DFT results

| Formula | Space group | Case | expt. | Method | Remark | Result |
|---|---|---|---|---|---|---|
| Pb<sub>5</sub>GeO<sub>8</sub> | P-1 | under biaxial strain of -2% in the (001) plane | - | DFT-HSE06 | - | calculated energy band gap 3.4 eV |
| La<sub>2</sub>CoAg | P2<sub>1</sub>/m | - | - | MVS | - | density of electronic states g(E) within roughly 0.2 eV on either side of the Fermi level 0.745 states/eV per atom |
| Rh4Pt6NiRu | P-1 | - | - | DFT-HSE06 | - | magnetization M 0.8 μB/atom |
| W<sub>5</sub>Mo<sub>4</sub>Fe | P4/mmm | - | - | SevenNet-l3i5 (machine-learned potential) | - | compression modulus 263 GPa |
| Pb<sub>3</sub>SeOI<sub>2</sub> | Cm | - | - | DFT-PBEsol | doubtful | CBM effective mass 0.25 m_0 |
| Au6CuAl2 | C2/m | - | - | MACE-MPA-0 (machine-learned potential) | - | ΔE<sub>f</sub> -0.2 eV per atom |
| BeHg3S4 | P-43m | - | - | PET-OMat-S (machine-learned potential) | - | atomic volume 23 Å³ per atom |
| SrTiH<sub>4</sub> | R-3m | at a pressure of 8 GPa | - | DFT-HSE06 | - | atomic volume 10 Å³ per atom |
| CaPdO<sub>3</sub> | P6<sub>3</sub>/mmc | at a pressure of 12 GPa | - | DFT-PBEsol | - | CBM effective mass 0.77 m_0 |
| InB7P6As2 | P3m1 | -1.6% biaxial strain in the (0001) plane | - | r2SCAN+D3(BJ) | - | density of electronic states g(E) within roughly 0.4 eV on either side of the Fermi level 0.098 states/eV per atom; elastic strain energy 8.976 meV per atom; average in-plane stress (tensile positive) -6.566 GPa |
| FePt<sub>6</sub>In | P4/mmm | - | - | DFT-PBEsol | - | atomic volume 15 Å³ per atom |
| Ge<sub>7</sub>Si | P-4m2 | under biaxial strain of -0.8% in the (001) plane | - | DFT-PBEsol | - | atomic volume 22 Å³ per atom |
| HgSnSeTe | Amm2 | in the PbSnSeTe lattice | - | r2SCAN+rVV10 | - | density of electronic states g(E) within roughly 0.2 eV on either side of the Fermi level 0.477 states/eV per atom; average electron speed at the Fermi level 5.236 10⁵ m/s |
| CaSc<sub>2</sub>Te<sub>4</sub> | I422 | - | - | DFT-PBEsol | doubtful | relative permittivity ε<sub>r</sub> (electronic contribution, averaged over directions) 10.70; directionally averaged long-wavelength refractive index 3.271 |
| Pb<sub>3</sub>Y<sub>2</sub>MoO<sub>9</sub> | P-3m1 | - | - | revTPSS | doubtful: it includes the strain energy of another functional's geometry | ΔE<sub>f</sub> -2.1 eV per atom |
| Ir<sub>8</sub>Li<sub>3</sub>ZnGe<sub>4</sub> | I4/mmm | - | - | GAM | - | atomic volume 13 Å³ per atom |
| ZrMo<sub>6</sub>P<sub>4</sub> | P-6m2 | in the ZrFe<sub>6</sub>P<sub>4</sub> lattice | - | DFT-PBEsol | - | calculated energy band gap 0.0 eV |
| Ag8CuSb3 | P3m1 | - | - | r2SCAN+SOC | - | ΔE<sub>f</sub> 0.2 eV per atom |
| Al<sub>4</sub>PAs<sub>3</sub> | Amm2 | - | - | DFT-PBEsol | - | harmonic average of the effective mass of holes over crystal directions 0.255 m_0; Hill-averaged shear modulus G<sub>H</sub> 40.94 GPa; E<sub>Hill</sub> 104.1 GPa; isotropic Poisson ratio (VRH) 0.271; Vickers hardness (empirical model) 6.181 GPa |
| CuO | P4<sub>2</sub>/mmc | - | CuO (C2/c): volume 9.85 Å³/atom (diffraction) | r2SCAN-L | - | atomic volume 11 Å³ per atom |
| Hg<sub>2</sub>WMoN<sub>4</sub> | P-6m2 | - | - | DFT-PBEsol | - | density of electronic states g(E) within roughly 0.2 eV on either side of the Fermi level 0.338 states/eV per atom |
| Ir8Ga | I4/mmm | - | - | GAM | - | ΔE<sub>f</sub> -0.1 eV per atom |
| SeO2 | Fdd2 | - | - | DFT-PBEsol | - | harmonic average of the effective mass of holes over crystal directions 1.647 m_0 |
| Ba2TeSe | P4/mmm | - | - | PET-MAD-S 1.6 (machine-learned potential) | - | atomic volume 35 Å³ per atom |